First-principles data

| compound | symmetry | functional | result | experiment |
|---|---|---|---|---|
| chalcopyrite cadmium silicon arsenide | I-42d | RPBE | lattice constant a 6.040 Å; lattice constant c 11.172 Å | a = 5.884, c = 10.882 Å (chalcopyrite, 298 K) |
| vysotskite (PdS) | P42/m | B3LYP | lattice constant a 6.583 Å; lattice constant c 6.735 Å | a = 6.43, c = 6.63 Å (tetragonal) |
| monoclinic NiP2 | C2/c | B3LYP | lattice constant a 6.728 Å; lattice constant b 5.619 Å; lattice constant c 5.662 Å; cell angle β 118.76 degrees | a = 6.374, b = 5.616, c = 5.629 Å (single crystal, 100 K, single-crystal X-ray diffraction, on the paper's own axes) |
| rhombohedral LaAlO3 | R-3c | PBE0 | lattice constant a 5.360 Å; lattice constant c 13.072 Å | a = 3.793 Å (perovskite, pseudocubic lattice parameter) |
| beta-palladium hydride | - | DFT (PBEsol) | lattice constant a 4.072 Å | a = 4.1 Å (NaCl type, approximate value) |
| corundum-type Ti2O3 | R-3c | vdW-DF-cx | lattice constant a 5.059 Å; lattice constant c 13.852 Å | a = 5.148, c = 13.636 Å (298 K) |
| PbVO3Cl | Pnma | vdW-DF3-opt2 | lattice constant a 10.068 Å; lattice constant b 5.270 Å; lattice constant c 7.141 Å | a = 10.058, b = 5.289, c = 7.187 Å (single crystal, 298 K, single-crystal X-ray diffraction, on the paper's own axes) |
| chalcopyrite cadmium tin arsenide | - | DFT-LDA | lattice constant a 6.038 Å; lattice constant c 11.890 Å | a = 6.09, c = 11.94 Å |
| lanthanum oxybromide | P4/nmm | revTPSS | lattice constant a 4.150 Å; lattice constant c 7.431 Å | a = 4.145, c = 7.359 Å (PbFCl type) |
| YAg₂ | I4/mmm | vdW-DF-cx | lattice constant a 3.682 Å; lattice constant c 9.123 Å | a = 3.701, c = 9.201 Å (MoSi2 type) |
| zircon-type LuPO4 | I41/amd | BEEF-vdW | lattice constant a 6.899 Å; lattice constant c 6.017 Å | a = 6.792, c = 5.954 Å (zircon) |
| HfAu | P4/nmm | DFT-LDA | lattice constant a 3.436 Å; lattice constant c 6.211 Å | a = 3.46 Å (TiCu type (B11)) |